DFT results

Pt3Se4Te2 (R3, rhombohedral), As incorporated on the Te sublattice (AsTe) (site 2 of 2), 1 of 8 replaced / HSE06+D3(BJ) / near-Fermi-level density of states (DOS, window half-width ≈ 0.4 eV): 0.148 states/eV per atom
Ti5Ir6Zn (Immm, orthorhombic), (001) slab, 18.5 Å thick / HSE / work function: 4.67 eV
stannite Ag2ZnSnS4, Be substituting for Ag, 1 in 8 / GGA-PBEsol / theoretical occupied-unoccupied gap: 0.000 eV
β-platinum(IV) oxide, (110) slab, 12.7 Å thick / GGA-PBEsol / work function: 6.77 eV
rhombohedral Y2Co17, neutral missing Co atom (VCo) (10-fold site), supercell of 38 atoms, under cobalt-rich conditions / GGA-PBEsol / defect formation enthalpy ΔH_f: 1.57 eV
Hf4GeSi (P4/mcc, tetragonal), vanadium incorporated on the Hf sublattice, 1 of 16 replaced / PET-OMat-S (machine-learned potential) / substitution energy E_sub: 1.06 eV
A15 Nb3Ir, W incorporated on the Ir sublattice (WIr), 1 of 8 replaced / vdW-DF3-opt2 / near-Fermi-level density of states (DOS, window half-width ≈ 0.4 eV): 0.788 states/eV per atom
dipotassium ditelluride (P6_3/mmc, hexagonal), (11-20) slab, 5.6 Å thick / HSE12 / theoretical E_g (direct): 2.154 eV
SrPdIn2Ga2 (Cmc21) / LDA / cell volume per atom: 21.1 A^3/atom
HfSe3 (P21/m) / rVV10 / lattice parameter a: 5.475 Å / b: 3.774 Å / c-axis length: 9.529 Å [experiment: a = 5.379 Å (295 K, powder X-ray diffraction, on the paper's own axes)]
PdCuZn2 (P4/mmm, tetragonal), Ag incorporated on the Pd sublattice (AgPd), 1 of 8 replaced / HSE / near-Fermi-level density of states (DOS, window half-width ≈ 0.4 eV): 0.260 states/eV per atom
kononovite (NaMgSO4F), neutral missing S atom (VS), 32-atom supercell / GGA-PBEsol / total magnetization of the cell: 6 Bohr magnetons / maximum local spin moment: 1.242 Bohr magnetons / median optical transition energy: 9.355 eV
V3Zn3Al (P63/m), (0001) surface, 6.5 Å film / r²SCAN / near-Fermi-level density of states (DOS, window half-width ≈ 0.2 eV): 0.788 states/eV per atom
NbFe4Rh (F-43m, cubic) / GGA-PBEsol / near-Fermi-level density of states (DOS, window half-width ≈ 0.4 eV): 1.158 states/eV per atom / degree of spin polarisation around E_F: -1.90 % / maximum local spin moment: 1.675 Bohr magnetons
Mn5Co6Si (Immm, orthorhombic), (001) slab, 11.9 Å thick / HSE / near-Fermi-level density of states (DOS, window half-width ≈ 0.2 eV): 0.308 states/eV per atom / degree of spin polarisation around E_F: -6.08 % / maximum local spin moment: 3.983 Bohr magnetons
VSn (I4/mmm, tetragonal), (001) slab, 7.4 Å thick / GGA-PBEsol / work function: 4.43 eV